{"formula": "Cd2SSe", "sg": "P3m1", "xc": "DFT-r2SCAN", "volume [Å³/atom]": 27.2}
{"formula": "AsI₆Sb", "sg": "No. 146", "xc": "DFT (LDA)", "hole mass (harmonic mean over directions) [m_e]": 0.855, "shear modulus (Hill average) [GPa]": 8.90, "Young's modulus (Hill average) [GPa]": 22.38, "highest zone-centre vibration of the computed cell [cm⁻¹]": 188.0, "Poisson's ratio (Hill average)": 0.258}
{"formula": "AlGaInN₃", "sg": "No. 4", "case": "(001) face, 9.8 Å film", "xc": "PBEsol+D3", "ionization potential [eV]": 6.17}
{"formula": "HfSe₄Zr", "sg": "No. 164", "case": "Br-for-Se substitution (Br_{Se}) (next to 3 Zr), under +1.5% of biaxial strain in the (0001) plane, 6.25% Br", "xc": "rev-vdW-DF2", "remark": "doubtful", "net spin moment of the cell [μB]": 0.334, "largest spin moment on one atom [μB]": 0.056}
{"formula": "Se₆Sn₂Ti", "sg": "No. 148", "xc": "DFT-r2SCAN", "remark": "doubtful: it includes the strain energy of another functional's geometry", "formation energy [eV/atom]": -0.63}
{"formula": "w-BN", "xc": "HSE06@PBE", "theoretical band gap [eV]": 6.57, "measured": "BN (phase not stated): band gap 6.4 eV (300 K, indirect)"}
{"formula": "MgS₂", "sg": "No. 166", "case": "(112̄0) face, 10.0 Å film", "xc": "DFT-PBE", "electron affinity [eV]": 4.01}
{"formula": "SeTeZn₂", "sg": "No. 3", "xc": "DFT-PBEsol", "bulk modulus [GPa]": 62}
{"formula": "Ga2SeS", "sg": "C2/m", "case": "sheet, 1 layer", "xc": "HSE06@PBE", "theoretical smallest direct gap [eV]": 3.142}
{"formula": "MgO", "sg": "No. 225", "case": "(110) face, 18.0 Å film", "xc": "PBEsol+D3(BJ)", "ionization potential [eV]": 4.71, "measured": "MgO (Fm-3m): ionisation energy 6.7 eV (MIES)"}
{"formula": "hcp Co", "xc": "DFT-PBEsol", "density of states within about 0.2 eV of the Fermi level [states/eV per atom]": 0.816, "mean Fermi velocity [10⁵ m/s]": 3.872, "spin polarisation near the Fermi level [%]": -63.06, "largest spin moment on one atom [μB]": 1.685, "measured": "ordered moment 1.71 μB (powder, for Co)"}
{"formula": "SSe₃SnTi", "sg": "No. 6", "xc": "PBE+D3(BJ)", "lowest optical phonon at the zone centre (negative if imaginary) [cm⁻¹]": 51.59}